DFT results

crystal	symmetry	case	method	result	measured
Sc<sub>3</sub>In<sub>3</sub>Sn<sub>2</sub>GeAl<sub>3</sub>	No. 2	-	HSE06	atomic volume 20.7 Å³/atom	-
Pd<sub>2</sub>PtSn<sub>4</sub>	No. 12	-	PBEsol	longitudinal acoustic velocity (polycrystalline average) 4.017 km/s; v<sub>t</sub> (polycrystal) 1.928 km/s; Debye temperature Θ<sub>D</sub> from the average sound velocity 236.7 K	-
PtSnSeS<sub>2</sub>	No. 12	-	r2SCAN	calculated minimum direct band gap 1.362 eV	-
HfZrCN	No. 25	-	PBEsol	compression modulus 254 GPa	-
ordered PbZr<sub>0.5</sub>Ti<sub>0.5</sub>O<sub>3</sub>	No. 6	-	PBEsol	ε(0) 30.1	PbZr0.5Ti0.5O3 (alloy, P4mm): static permittivity = 641 (298 K, capacitance bridge)
AlFBrI	No. 160	using the ScFBrI cell parameters	rVV10	calculated band gap 0.76 eV	-
TiCuAl<sub>6</sub>	No. 225	-	TM	electronic density of states near the Fermi level (within about 0.2 eV) 0.366 states/eV per atom	-
BeMg<sub>4</sub>SSe<sub>4</sub>	No. 160	-	PET-OMat-S (machine-learned potential)	elastic modulus C<sub>44</sub> 14.29 GPa; ν<sub>VRH</sub> 0.340; longitudinal acoustic velocity (polycrystalline average) 4.874 km/s; v<sub>t</sub> (polycrystal) 2.403 km/s; Debye temperature Θ<sub>D</sub> from the average sound velocity 277.6 K	-